First-principles data

[GGA-PBE] ZrSiC₂ (space group No. 160): lowest q = 0 optical phonon frequency ν_opt (minus sign if imaginary) = 136.2 cm⁻¹
[GGA-PBEsol] B₂NP (space group No. 156): hole eff. mass (directional harmonic avg.) = 0.325 m_0
[r²SCAN] HfWMoC₂ (space group No. 160): formation energy per atom = -0.25 eV/atom
[PET-OMat-S (machine-learned potential)] TaVN2 (space group Pmm2): compression modulus = 332 GPa
[GGA-PBEsol] KNa2CuO2 (space group I4mm), at 12 GPa: lowest q = 0 optical phonon frequency ν_opt (minus sign if imaginary) = 127.4 cm⁻¹
[GGA-PBEsol] LiAg (space group P-6m2), on the lattice of LiPt (remark: doubtful): ρ(300 K) = 5.5 μΩ-cm
[r²SCAN] Lu (space group P63/mmc), +1% uniaxial strain along [0001]: mean atomic volume = 29.2 Å3/atom; vs experiment: unstrained Lu (P63/mmc): volume = 29.69 Å³/atom (diffraction)
[PET-OMAD-S (machine-learned potential)] aluminum nitride (space group No. 216): empirical Vickers hardness estimate = 17.32 GPa, vL (polycrystal) = 10.35 km/s, isotropic aggregate VS = 5.948 km/s, elastic-constant Debye temperature TD = 898.3 K; vs experiment: AlN (P63mc): longitudinal speed of sound = 10.4 km/s, transverse speed of sound = 6360 m/s; AlN (wurtzite, P63mc): Vickers hardness = 12.06 GPa, Debye temperature = 1150 K
[r²SCAN] epsilon-titanium hydride: mean atomic volume = 7.1 Å3/atom; vs experiment: volume = 7.25 Å³/atom (diffraction)
[r²SCAN] TaZr₂TiN₄ (space group No. 123): compression modulus = 289 GPa
[GGA-PBEsol] zinc-blende beryllium sulfide (space group No. 216), at 9 GPa: calculated band-gap energy = 2.72 eV; vs experiment: BeS (F-43m) at ambient pressure: band gap = 5.5 eV
[PET-OMAD-S (machine-learned potential)] LuPd₂Sn (space group No. 225) (remark: without LO-TO splitting): maximum zone-center phonon frequency (no LO-TO splitting) = 131 cm⁻¹